Relaxed structures from a DFT study of W on Si's site in HfSiO4 (I41/amd)

They can include metastable forms and reference structures, such as a clean host or a free molecule. Learned potentials proposed many of the starting structures, and made any amorphous part.

A periodic cell (Hf42O168Si41W, charge +1, atomic moments summing to 0.9 μB), relaxed in r2SCAN:
252
Lattice="-13.1625 0 5.9708 -6.5812 -13.1625 0 3.2906 3.2906 14.927" pbc="T T T"
O -4.507 -8.195 0.322
Si -3.289 -4.936 0.743
O -6.764 -12.821 0.995
O -6.408 -10.213 0.991
O -9.857 -12.735 1.822
O -3.291 -6.151 1.825
O -3.288 -3.72 1.826
W -6.585 -11.516 2.237
Si -6.579 -4.908 2.243
Hf -3.293 -1.649 2.242
O -7.784 -8.265 2.628
O -5.363 -8.24 2.655
O -5.363 -1.637 2.655
O -1.217 -1.632 2.658
O -11.979 -11.519 3.323
O -7.796 -4.931 3.319
O -5.364 -4.927 3.319
O -7.885 -11.695 3.486
Si -6.584 -8.235 3.733
Hf -9.87 -4.94 3.732
Hf -3.29 -4.934 3.731
Si -6.58 -1.642 3.734
Hf -9.968 -11.523 3.783
O -9.858 -7.021 4.141
O -3.296 -7.009 4.143
O -9.869 -2.867 4.144
O -3.285 -2.86 4.146
O -9.87 -9.454 4.159
O -3.32 -0.428 4.156
O -13.169 -9.459 4.811
O -6.628 -9.457 4.818
O -13.162 -7.03 4.808
O -6.588 -7.016 4.808
O -6.582 -2.859 4.813
O -6.585 -0.426 4.816
O 0.046 -0.414 4.819
Hf -13.194 -11.524 5.239
Si -9.871 -8.229 5.231
Hf -13.162 -4.975 5.214
Hf -6.583 -4.932 5.222
Si -9.873 -1.646 5.219
Si -3.293 -1.647 5.231
Hf -6.582 -11.517 5.358
O -17.694 -11.564 5.63
O -15.257 -11.526 5.644
O -11.091 -4.946 5.635
O -8.658 -4.938 5.636
O -4.509 -4.933 5.633
O -2.073 -4.931 5.633
O -11.112 -11.516 5.658
O -8.671 -11.504 5.7
O -15.238 -8.235 6.302
O -11.092 -8.23 6.306
O -8.659 -8.227 6.316
O -4.514 -8.239 6.296
O -11.096 -1.647 6.292
O -8.664 -1.632 6.309
O -4.507 -1.649 6.312
O -2.068 -1.631 6.301
Si -16.476 -11.521 6.719
Hf -13.164 -8.238 6.719
Hf -6.589 -8.212 6.724
Si -9.875 -4.936 6.716
Si -3.291 -4.931 6.71
Hf -13.166 -1.745 6.671
Hf -6.582 -1.65 6.72
Si -9.897 -11.511 6.75
O -13.166 -10.307 7.135
O -13.165 -6.174 7.129
O -6.584 -6.151 7.125
O -13.163 -3.754 7.129
O -6.589 -3.719 7.126
O -6.585 0.426 7.137
O -6.578 -10.301 7.163
O 0.001 0.43 7.163
O -16.477 -10.299 7.793
O -9.894 -10.294 7.823
O -9.874 -6.149 7.8
O -3.294 -6.149 7.785
O -9.882 -3.715 7.792
O -3.288 -3.715 7.791
O -9.919 0.441 7.821
O -3.309 0.431 7.818
Si -13.142 -11.521 8.214
Hf -16.45 -8.221 8.208
Hf -9.876 -8.22 8.219
Hf -3.289 -8.224 8.196
Si -13.163 -4.966 8.215
Si -6.586 -4.934 8.206
Hf -9.873 -1.646 8.21
Hf -3.292 -1.641 8.215
Si 0.005 1.646 8.248
O -14.38 -8.235 8.623
O -11.948 -8.231 8.627
O -7.797 -8.226 8.624
O -5.365 -8.226 8.619
O -11.96 -1.609 8.601
O -7.803 -1.638 8.626
O -5.369 -1.644 8.623
O -1.213 -1.644 8.62
O -14.355 -11.518 9.296
O -11.935 -11.517 9.299
O -14.38 -4.946 9.29
O -11.947 -4.945 9.29
O -7.801 -4.933 9.285
O -5.367 -4.934 9.279
O -1.216 1.647 9.309
O 1.23 1.644 9.302
O -18.446 -11.339 9.456
Hf -9.867 -11.51 9.719
Si -13.165 -8.231 9.705
Si -6.579 -8.226 9.702
Hf -9.872 -4.933 9.702
Hf -3.291 -4.922 9.682
Si -13.159 -1.638 9.706
Si -6.583 -1.64 9.704
Si 0.002 -1.645 9.702
Hf -16.362 -11.512 9.754
O -16.425 -9.443 10.124
O -9.867 -9.437 10.126
O -9.872 -7.004 10.118
O -3.295 -7.001 10.093
O -9.885 -2.853 10.111
O -3.289 -2.85 10.107
O -9.873 -0.421 10.129
O -3.285 -0.42 10.12
O -13.162 -9.446 10.787
O -6.579 -9.442 10.784
O -13.166 -7.013 10.783
O -6.581 -7.008 10.779
O -13.156 -2.857 10.78
O -6.585 -2.857 10.782
O -6.579 -0.423 10.784
O 0.003 -0.429 10.782
Si -16.452 -8.223 11.196
Si -9.874 -8.218 11.199
Si -3.297 -8.223 11.152
Hf -13.162 -4.94 11.194
Hf -6.584 -4.929 11.186
Si -9.872 -1.644 11.202
Si -3.288 -1.638 11.193
Hf -6.55 1.646 11.209
Hf 0.008 1.644 11.205
O -15.213 -11.521 11.625
O -11.088 -4.933 11.607
O -8.656 -4.93 11.603
O -4.51 -4.904 11.579
O -2.073 -4.91 11.583
O 2.081 1.619 11.596
O -4.492 1.655 11.616
O -2.062 1.658 11.618
O -17.653 -11.532 11.669
O -4.51 -8.225 12.239
O -15.239 -8.221 12.279
O -11.088 -8.22 12.279
O -8.656 -8.219 12.278
O -11.084 -1.646 12.286
O -8.652 -1.645 12.276
O -4.504 -1.635 12.273
O -2.072 -1.637 12.273
Hf -13.162 -8.224 12.688
Hf -6.597 -8.218 12.679
Si -9.87 -4.934 12.685
Si -3.293 -4.906 12.652
Hf -13.156 -1.66 12.697
Hf -6.578 -1.645 12.688
Hf 0.002 -1.648 12.683
Si -9.843 1.638 12.716
Si -3.276 1.661 12.694
O -13.149 -10.3 13.104
O -6.562 -10.293 13.108
O -13.16 -6.151 13.096
O -6.579 -6.148 13.088
O -13.159 -3.721 13.097
O -6.578 -3.717 13.098
O -6.566 0.43 13.102
O 0 0.431 13.095
O -3.302 -6.135 13.701
O -3.289 -3.695 13.748
O -16.427 -10.302 13.78
O -9.862 -10.288 13.773
O -9.868 -6.151 13.766
O -9.866 -3.722 13.768
O -9.84 0.421 13.789
O -3.281 0.443 13.769
Hf -3.297 -8.225 14.045
Hf -9.876 -8.219 14.182
Si -13.159 -4.938 14.177
Si -6.578 -4.937 14.173
Hf -9.864 -1.655 14.187
Hf -3.287 -1.612 14.169
Si -6.567 1.646 14.182
Si 0.002 1.643 14.179
O -14.38 -8.225 14.589
O -11.947 -8.223 14.594
O -7.792 -8.219 14.597
O -5.352 -8.18 14.586
O -7.789 -1.652 14.593
O -11.943 -1.648 14.594
O -5.356 -1.643 14.592
O -1.214 -1.641 14.59
O -5.355 -4.937 15.246
O -7.787 -4.951 15.262
O -14.378 -4.935 15.251
O -11.944 -4.937 15.257
O -7.783 1.642 15.259
O -5.354 1.647 15.263
O 1.22 1.613 15.254
O -1.212 1.654 15.261
Hf -3.284 -4.838 15.621
Si -13.166 -8.226 15.67
Si -6.574 -8.224 15.672
Hf -9.87 -4.939 15.668
Si -6.573 -1.65 15.672
Hf -9.854 1.631 15.674
Hf -3.285 1.657 15.678
O -16.453 -9.45 16.071
O -9.88 -9.438 16.088
O -9.879 -7.009 16.087
O -9.866 -2.874 16.085
O -3.288 -2.829 16.084
O -9.868 -0.444 16.088
O -3.287 -0.409 16.087
O -13.168 -9.443 16.749
O -6.568 -2.87 16.749
O -13.17 -7.011 16.751
O -6.543 -7.024 16.776
O -13.162 -2.861 16.75
O -6.576 -0.436 16.754
Si -9.899 -8.224 17.163
Hf -13.161 -4.934 17.157
Hf -6.58 -4.938 17.166
Si -9.869 -1.66 17.165
Hf -6.57 1.639 17.16
O -8.651 -4.955 17.58
O -11.087 -4.948 17.575
O -8.645 1.614 17.559
O -4.503 1.651 17.581
O -15.245 -8.223 18.21
O -11.108 -8.227 18.248
O -11.085 -1.661 18.244
O -8.652 -1.666 18.244
Hf -13.165 -8.233 18.648
Si -9.861 1.615 18.633
Si -9.872 -4.955 18.654
O -13.18 -6.161 19.074
O -13.156 -3.722 19.061
O -6.586 2.858 19.062
O -9.865 0.401 19.724
O -9.857 2.845 19.679
Si -13.16 -4.935 20.144
O -11.944 -1.65 20.561

A periodic cell (Hf16O64Si15W, charge -4), relaxed in r2SCAN:
96
Lattice="6.5812 -6.5812 5.9708 6.5812 6.5812 5.9708 -6.5812 -6.5812 5.9708" pbc="T T T"
O 1.256 -1.763 2.572
O -1.131 -1.43 2.63
Hf 2.735 1.607 3.589
Si 0.111 -1.323 3.766
O 0.959 0.312 3.751
O 3.36 -0.435 4.083
O 3.33 -2.869 4.172
O 0.17 -2.694 4.769
Hf 0.034 -4.974 5.236
Si 3.295 -1.607 5.192
O -4.438 -4.894 5.543
O -2.047 -4.896 5.641
O 4.54 -4.945 5.646
O 2.122 -4.918 5.66
O 2.061 1.68 5.652
O 4.572 1.656 5.79
O 4.509 -1.592 6.27
O 2.087 -1.549 6.281
Hf 6.589 -1.589 6.626
Si -3.283 -4.92 6.685
Si 3.336 -4.92 6.734
Hf -0.043 -1.659 6.692
Si 3.287 1.675 6.713
Hf 6.632 4.97 6.716
O 6.785 -6.16 6.917
O 6.702 -3.652 6.854
O -0.005 -3.695 7.12
O 6.59 2.874 7.144
O -0.013 -6.098 7.235
O 6.599 0.437 7.152
O -3.351 -6.168 7.717
O 3.322 -6.123 7.822
O -3.342 -3.719 7.766
O 3.325 -3.695 7.79
O 3.272 0.46 7.809
O 3.281 2.892 7.805
Hf -3.284 -8.225 8.189
Hf 3.352 -8.191 8.21
Hf 3.352 -1.625 8.187
Si 6.604 1.66 8.219
Si -0.061 -4.862 8.26
W 6.797 -4.822 8.413
O 5.403 -1.8 8.545
O -1.202 -8.172 8.573
O 1.286 -8.136 8.622
O -1.21 -1.688 8.631
O 1.27 -1.7 8.627
O 7.823 -1.638 8.574
O 1.206 -4.853 9.291
O -1.263 -4.845 9.331
Si 6.686 -2.579 9.331
O 5.379 1.694 9.284
O 7.826 1.653 9.292
O 5.276 -4.959 9.528
Si 0.019 -8.158 9.625
Si 0.031 -1.658 9.671
Hf 9.876 1.645 9.73
Hf 3.326 1.673 9.685
Hf 3.233 -4.917 9.779
O 3.368 -9.402 10.085
O 9.787 -2.879 10.103
O 3.329 -2.848 10.107
O 3.348 -0.413 10.091
O 9.923 -0.434 10.131
O 3.3 -6.979 10.153
O -0.012 -9.394 10.656
O -0.007 -6.959 10.736
O 0.018 -0.406 10.673
O 0.016 -2.836 10.791
O 6.45 -2.788 10.926
O 6.63 -0.301 10.932
O 5.977 -7.087 11.055
Hf 0.044 -11.502 11.152
Si 3.316 -8.219 11.2
Hf 6.512 -5.008 11.239
Hf -0.099 -4.891 11.188
Si 9.881 -1.67 11.186
Si 3.33 -1.627 11.17
O 2.012 -4.924 11.639
O 4.426 -4.881 11.714
O 2.047 -8.178 12.2
O 2.088 -1.67 12.202
O 11.116 -1.664 12.256
O 4.483 -1.611 12.295
O 8.707 -1.629 12.297
O 4.414 -8.383 12.381
Hf 6.593 -1.523 12.568
Si 3.209 -4.931 12.74
O 6.591 -3.69 13.136
O 6.648 -6.18 13.206
O 3.248 -6.165 13.791
O 3.246 -3.723 13.815
Hf 3.266 -8.252 14.192
Si 6.597 -4.9 14.188
O 5.356 -4.924 15.246
O 7.825 -4.884 15.255

A periodic cell (Hf16O64Si15W, charge +2), relaxed in HSE06 with forces of up to 0.14 eV/Å left:
96
Lattice="6.5812 -6.5812 5.9708 6.5812 6.5812 5.9708 -6.5812 -6.5812 5.9708" pbc="T T T"
O -1.208 -1.633 2.646
O 1.208 -1.631 2.646
Si 0 -1.64 3.729
Hf 3.417 1.645 3.769
O 3.301 -2.859 4.151
O 3.302 -0.425 4.152
O 0 -2.842 4.814
O -0.001 -0.38 4.765
Hf 0 -4.937 5.225
Si 3.293 -1.644 5.225
O -2.096 -4.936 5.635
O 2.096 -4.937 5.636
O -4.558 -4.937 5.687
O 4.558 -4.936 5.686
O 2.088 1.645 5.67
O 4.523 1.645 5.657
O 2.077 -1.635 6.298
O 4.511 -1.636 6.298
Si -3.297 -4.937 6.721
Si 3.298 -4.937 6.721
Hf 0 -1.668 6.713
Hf 6.581 -1.52 6.681
Si 3.301 1.645 6.739
Hf 6.581 4.809 6.681
O 6.578 -6.259 7.073
O 0 -6.145 7.118
O 0 -3.729 7.117
O 6.582 -3.613 7.077
O 6.582 0.457 7.137
O 6.582 2.833 7.138
O -3.302 -6.145 7.804
O 3.304 -6.144 7.804
O -3.304 -3.729 7.804
O 3.305 -3.729 7.804
O 3.311 0.433 7.81
O 3.311 2.856 7.811
Hf -3.289 -8.229 8.211
Hf 3.289 -8.229 8.21
Si 0 -4.937 8.184
W 6.581 -4.937 8.21
Hf 3.289 -1.645 8.21
Si 6.581 1.645 8.236
O -1.211 -8.208 8.61
O 1.212 -8.207 8.61
O -1.211 -1.667 8.61
O 1.212 -1.667 8.61
O 5.374 -1.659 8.616
O 7.789 -1.658 8.616
O -1.188 -4.936 9.283
O 1.189 -4.937 9.282
O 5.259 -4.938 9.347
O 7.905 -4.942 9.344
O 5.373 1.644 9.303
O 7.789 1.644 9.303
Si 0 -8.217 9.682
Hf 3.165 -4.936 9.739
Si 0 -1.658 9.681
Si 6.582 -1.653 9.699
Hf 3.313 1.644 9.708
Hf 9.85 1.645 9.709
O 3.28 -9.441 10.122
O 3.28 -7.007 10.123
O 3.281 -2.866 10.123
O 9.882 -2.867 10.123
O 3.28 -0.433 10.122
O 9.884 -0.432 10.123
O 6.582 -2.915 10.733
O 0 -0.444 10.749
O 0 -9.43 10.75
O 0 -6.995 10.763
O 0 -2.878 10.764
O 6.581 -0.452 10.785
Hf 0 -11.518 11.047
Si 3.289 -8.225 11.196
Hf 0 -4.937 11.195
Si 3.289 -1.648 11.196
Si 9.874 -1.648 11.196
Hf 6.581 -4.937 11.344
O 2.059 -4.937 11.628
O 4.493 -4.937 11.642
O 2.07 -8.217 12.268
O 4.504 -8.217 12.269
O 2.07 -1.656 12.269
O 4.504 -1.658 12.269
O 8.659 -1.657 12.269
O 11.093 -1.657 12.268
Si 3.279 -4.937 12.71
Hf 6.582 -1.624 12.683
O 6.582 -6.152 13.118
O 6.582 -3.722 13.117
O 3.27 -6.148 13.782
O 3.269 -3.726 13.782
Hf 3.292 -8.226 14.182
Si 6.582 -4.937 14.181
O 5.366 -4.936 15.244
O 7.796 -4.936 15.245

A periodic cell (Hf16O64Si15W, charge +1, net moment 1 μB), relaxed in HSE06 with forces of up to 0.11 eV/Å left:
96
Lattice="6.5812 -6.5812 5.9708 6.5812 6.5812 5.9708 -6.5812 -6.5812 5.9708" pbc="T T T"
O 1.195 -1.599 2.63
O -1.218 -1.632 2.663
Si 0.001 -1.636 3.731
Hf 3.369 1.653 3.776
O 3.281 -2.844 4.138
O 3.29 -0.419 4.16
O 0.008 -2.853 4.802
O 0.051 -0.419 4.811
Hf 0 -4.937 5.225
Si 3.295 -1.642 5.225
O -4.517 -4.987 5.638
O -2.084 -4.945 5.648
O 2.084 -4.929 5.648
O 4.518 -4.886 5.639
O 2.092 1.636 5.701
O 4.521 1.646 5.657
O 2.093 -1.656 6.311
O 4.518 -1.647 6.289
Si -3.301 -4.938 6.719
Si 3.301 -4.936 6.719
Hf 0.009 -1.663 6.707
Hf 6.589 -1.567 6.675
Si 3.313 1.64 6.75
Hf 6.573 4.856 6.674
O 6.404 -6.228 6.974
O 6.759 -3.646 6.973
O 0 -6.145 7.12
O 0.001 -3.728 7.12
O 6.583 0.445 7.14
O 6.58 2.844 7.14
O 3.305 -6.155 7.787
O -3.338 -6.131 7.82
O -3.305 -3.719 7.787
O 3.338 -3.742 7.82
O 3.33 0.422 7.814
O 3.316 2.852 7.82
Hf -3.3 -8.218 8.21
Hf 3.288 -8.231 8.21
Si 0 -4.937 8.192
W 6.581 -4.937 8.211
Hf 3.301 -1.656 8.21
Si 6.581 1.644 8.228
O -1.222 -8.188 8.607
O 1.208 -8.203 8.6
O -1.208 -1.671 8.6
O 1.222 -1.685 8.607
O 5.387 -1.694 8.601
O 7.799 -1.661 8.634
O -1.199 -4.936 9.28
O 1.199 -4.938 9.281
O 5.373 1.644 9.301
O 7.79 1.646 9.301
O 5.29 -5.115 9.447
O 7.872 -4.759 9.447
Si -0.004 -8.206 9.671
Hf 3.212 -4.945 9.746
Si 0.004 -1.668 9.671
Si 6.58 -1.656 9.702
Hf 3.308 1.636 9.713
Hf 9.854 1.653 9.714
O 3.277 -9.447 10.13
O 3.263 -7.017 10.118
O 3.292 -2.873 10.132
O 9.9 -2.856 10.118
O 3.301 -0.448 10.109
O 9.886 -0.426 10.131
O -0.008 -9.426 10.72
O 0.008 -0.448 10.72
O 0.002 -6.997 10.763
O -0.002 -2.877 10.763
O 6.53 -2.873 10.782
O 6.573 -0.439 10.772
Hf 0 -11.518 11.077
Si 3.29 -8.227 11.196
Hf 0 -4.937 11.196
Si 3.287 -1.65 11.196
Si 9.873 -1.647 11.196
Hf 6.582 -4.937 11.313
O 2.06 -4.939 11.628
O 4.489 -4.929 11.672
O 2.081 -8.2 12.273
O 4.511 -8.213 12.261
O 8.652 -1.66 12.261
O 11.082 -1.674 12.273
O 2.064 -1.645 12.26
O 4.489 -1.636 12.283
Si 3.269 -4.932 12.72
Hf 6.573 -1.629 12.677
O 6.584 -6.155 13.121
O 6.579 -3.718 13.121
O 3.266 -6.145 13.791
O 3.252 -3.715 13.784
Hf 3.294 -8.224 14.182
Si 6.582 -4.937 14.181
O 5.363 -4.934 15.241
O 7.8 -4.939 15.241

A periodic cell (Hf16O64Si15W, net moment 2 μB), relaxed in HSE06 with forces of up to 0.29 eV/Å left:
96
Lattice="6.5812 -6.5812 5.9708 6.5812 6.5812 5.9708 -6.5812 -6.5812 5.9708" pbc="T T T"
O -1.207 -1.609 2.647
O 1.207 -1.61 2.648
Si 0 -1.64 3.729
Hf 3.308 1.644 3.792
O 3.294 -2.854 4.151
O 3.301 -0.432 4.155
O 0 -2.865 4.794
O 0.002 -0.45 4.833
Hf -0.001 -4.936 5.233
Si 3.293 -1.644 5.226
O -4.506 -4.934 5.621
O 4.505 -4.94 5.62
O -2.083 -4.938 5.661
O 2.084 -4.936 5.659
O 2.102 1.643 5.747
O 4.527 1.645 5.66
O 2.085 -1.652 6.303
O 4.508 -1.625 6.294
Si -3.312 -4.937 6.724
Si 3.312 -4.937 6.723
Hf -0.001 -1.662 6.701
Hf 6.583 -1.591 6.653
Hf 6.582 4.882 6.657
Si 3.332 1.644 6.765
O 6.585 -6.243 6.887
O 6.577 -3.63 6.887
O 0.002 -6.142 7.12
O -0.001 -3.731 7.12
O 6.581 0.441 7.145
O 6.581 2.849 7.145
O -3.342 -6.144 7.804
O 3.339 -6.144 7.805
O -3.339 -3.73 7.805
O 3.342 -3.73 7.805
O 3.347 0.427 7.83
O 3.345 2.862 7.829
Hf -3.299 -8.22 8.211
Hf 3.299 -8.219 8.213
Si 0 -4.937 8.203
W 6.582 -4.937 8.164
Hf 3.298 -1.654 8.211
Si 6.582 1.645 8.227
O -1.219 -8.174 8.593
O 1.22 -8.175 8.592
O -1.22 -1.699 8.593
O 1.22 -1.7 8.592
O 5.375 -1.682 8.618
O 7.787 -1.684 8.618
O -1.211 -4.938 9.278
O 1.211 -4.935 9.278
O 5.375 1.645 9.306
O 7.788 1.644 9.306
O 5.325 -4.94 9.55
O 7.838 -4.934 9.551
Si 0 -8.192 9.653
Si 0 -1.682 9.653
Si 6.581 -1.653 9.701
Hf 3.307 1.645 9.722
Hf 9.856 1.645 9.718
Hf 3.274 -4.937 9.765
O 3.29 -9.435 10.121
O 3.279 -7.012 10.126
O 3.282 -2.861 10.124
O 9.883 -2.861 10.125
O 3.289 -0.438 10.121
O 9.873 -0.439 10.121
O 0 -9.423 10.67
O 0 -0.451 10.671
O 0.001 -6.994 10.756
O -0.001 -2.879 10.757
O 6.58 -2.843 10.804
O 6.582 -0.427 10.765
Hf 0 -11.518 11.071
Si 3.289 -8.225 11.196
Hf 0.001 -4.938 11.189
Si 3.289 -1.649 11.195
Si 9.874 -1.648 11.196
Hf 6.58 -4.938 11.298
O 2.055 -4.936 11.632
O 4.479 -4.935 11.718
O 2.074 -8.209 12.264
O 4.497 -8.232 12.272
O 2.074 -1.668 12.263
O 11.088 -1.665 12.265
O 4.496 -1.64 12.273
O 8.667 -1.642 12.273
Si 3.249 -4.937 12.737
Hf 6.581 -1.63 12.673
O 6.581 -6.167 13.13
O 6.583 -3.706 13.13
O 3.235 -6.155 13.8
O 3.235 -3.719 13.801
Hf 3.283 -8.235 14.179
Si 6.581 -4.937 14.174
O 5.355 -4.936 15.228
O 7.808 -4.937 15.227

A periodic cell (Hf16O64Si15W, charge -1, net moment 3 μB), relaxed in HSE06 with forces of up to 0.19 eV/Å left:
96
Lattice="6.5812 -6.5812 5.9708 6.5812 6.5812 5.9708 -6.5812 -6.5812 5.9708" pbc="T T T"
O -1.207 -1.592 2.644
O 1.207 -1.593 2.644
Si 0 -1.616 3.725
Hf 3.279 1.644 3.805
O 3.286 -2.848 4.147
O 3.306 -0.43 4.16
O 0 -2.862 4.777
O 0.001 -0.461 4.864
Hf -0.001 -4.937 5.224
Si 3.293 -1.644 5.225
O -4.476 -4.936 5.586
O 4.476 -4.938 5.584
O -2.075 -4.937 5.674
O 2.076 -4.937 5.672
O 4.529 1.645 5.662
O 2.108 1.644 5.801
O 2.089 -1.651 6.304
O 4.507 -1.631 6.29
Hf 6.583 -1.658 6.645
Hf 6.583 4.947 6.646
Si -3.322 -4.937 6.725
Si 3.322 -4.937 6.724
Hf 0 -1.667 6.691
O 6.582 -6.2 6.777
O 6.58 -3.674 6.778
Si 3.353 1.644 6.784
O 0.001 -6.139 7.113
O 0.001 -3.734 7.113
O 6.581 0.43 7.146
O 6.581 2.859 7.146
O -3.345 -6.144 7.806
O 3.344 -6.143 7.806
O -3.345 -3.73 7.807
O 3.345 -3.731 7.806
O 3.373 0.422 7.842
O 3.373 2.866 7.841
Hf -3.307 -8.213 8.209
Hf 3.306 -8.212 8.212
Si 0 -4.937 8.204
W 6.581 -4.937 8.208
Hf 3.306 -1.662 8.211
Si 6.582 1.645 8.217
O -1.223 -8.145 8.579
O 1.223 -8.145 8.579
O -1.223 -1.729 8.579
O 1.223 -1.729 8.579
O 5.374 -1.7 8.614
O 7.789 -1.701 8.615
O -1.214 -4.937 9.275
O 1.215 -4.936 9.274
O 5.378 1.645 9.307
O 7.784 1.644 9.308
Si 0 -8.165 9.636
O 5.32 -4.938 9.643
O 7.843 -4.936 9.643
Si 0 -1.709 9.636
Si 6.581 -1.677 9.695
Hf 3.312 1.645 9.731
Hf 9.851 1.645 9.727
Hf 3.302 -4.937 9.779
O 3.296 -9.429 10.117
O 3.276 -7.011 10.131
O 3.276 -2.862 10.13
O 9.887 -2.862 10.13
O 3.296 -0.444 10.117
O 9.868 -0.445 10.117
O 0 -9.41 10.618
O -0.001 -0.464 10.618
O 6.582 -0.431 10.748
O 0 -6.99 10.758
O -0.001 -2.884 10.759
O 6.581 -2.832 10.835
Hf 0.001 -11.518 11.084
Si 3.289 -8.225 11.196
Hf 0.001 -4.937 11.196
Si 3.289 -1.648 11.195
Si 9.874 -1.648 11.196
Hf 6.58 -4.938 11.312
O 2.052 -4.936 11.634
O 4.474 -4.936 11.773
O 2.074 -8.213 12.26
O 4.493 -8.232 12.274
O 2.075 -1.661 12.26
O 11.088 -1.661 12.261
O 4.492 -1.641 12.274
O 8.671 -1.641 12.274
Hf 6.581 -1.625 12.663
Si 3.229 -4.937 12.755
O 6.582 -6.177 13.148
O 6.582 -3.697 13.147
O 3.209 -6.16 13.812
O 3.208 -3.714 13.812
Hf 3.275 -8.243 14.178
Si 6.581 -4.937 14.18
O 5.343 -4.936 15.215
O 7.82 -4.937 15.215

A periodic cell (Hf16O64Si15W, charge -2, net moment 2 μB), relaxed in HSE06 with forces of up to 0.12 eV/Å left:
96
Lattice="6.5812 -6.5812 5.9708 6.5812 6.5812 5.9708 -6.5812 -6.5812 5.9708" pbc="T T T"
O -1.213 -1.596 2.653
O 1.215 -1.596 2.655
Si 0 -1.639 3.732
Hf 3.331 1.63 3.793
O 3.286 -2.861 4.142
O 3.336 -0.438 4.154
O 0 -2.866 4.783
O -0.003 -0.471 4.866
Hf 0.001 -5.056 5.237
Si 3.291 -1.652 5.212
O -4.484 -4.947 5.61
O 4.487 -4.947 5.613
O -2.082 -4.915 5.656
O 2.084 -4.914 5.656
O 4.517 1.649 5.671
O 2.093 1.658 5.744
O 2.093 -1.654 6.297
O 4.508 -1.625 6.266
Hf 6.581 -1.569 6.6
Si -3.301 -4.943 6.718
Si 3.302 -4.942 6.718
Hf 0.001 -1.679 6.688
Hf 6.581 5.007 6.677
O 6.584 -3.616 6.787
Si 3.319 1.651 6.767
O 6.587 -6.177 6.897
O 0.001 -3.702 7.138
O 6.581 0.469 7.111
O 0.001 -6.112 7.22
O 6.582 2.874 7.156
O -3.272 -6.153 7.787
O 3.272 -6.153 7.788
O -3.371 -3.738 7.801
O 3.369 -3.737 7.802
O 3.327 0.425 7.817
O 3.343 2.863 7.83
Hf -3.29 -8.218 8.198
Hf 3.292 -8.218 8.197
Si 0 -4.88 8.234
Hf 3.33 -1.649 8.2
Si 6.582 1.651 8.225
W 6.582 -4.699 8.326
O -1.234 -8.152 8.585
O 1.236 -8.152 8.586
O -1.227 -1.705 8.596
O 1.228 -1.705 8.597
O 5.362 -1.646 8.571
O 7.802 -1.643 8.571
O -1.209 -4.871 9.307
O 1.208 -4.871 9.309
Si 6.583 -2.476 9.327
O 5.364 1.634 9.287
O 7.8 1.635 9.287
O 5.223 -5.198 9.497
O 7.939 -5.209 9.497
Si 0 -8.163 9.617
Si 0 -1.681 9.648
Hf 3.312 1.639 9.719
Hf 9.852 1.639 9.722
Hf 3.249 -4.951 9.763
O 3.296 -9.441 10.113
O 3.249 -7.02 10.124
O 3.315 -2.868 10.12
O 9.848 -2.868 10.119
O 3.282 -0.442 10.114
O 9.881 -0.441 10.115
O 0 -9.396 10.628
O 0 -6.958 10.726
O 0 -0.442 10.656
O 0 -2.855 10.771
O 6.579 -2.851 10.919
O 6.583 -0.389 10.914
Hf 0.001 -11.53 11.123
Si 3.291 -8.233 11.183
Hf -0.001 -4.889 11.221
Si 9.869 -1.65 11.188
Si 3.294 -1.65 11.188
Hf 6.582 -4.957 11.289
O 2.064 -4.933 11.642
O 4.489 -4.928 11.716
O 2.074 -8.204 12.237
O 2.071 -1.659 12.249
O 11.093 -1.658 12.249
O 4.488 -8.237 12.269
O 4.471 -1.66 12.285
O 8.692 -1.662 12.285
Hf 6.582 -1.55 12.588
Si 3.262 -4.931 12.738
O 6.582 -6.171 13.137
O 6.581 -3.717 13.132
O 3.254 -6.155 13.789
O 3.241 -3.719 13.8
Hf 3.252 -8.23 14.173
Si 6.582 -4.929 14.182
O 5.35 -4.942 15.233
O 7.814 -4.942 15.233
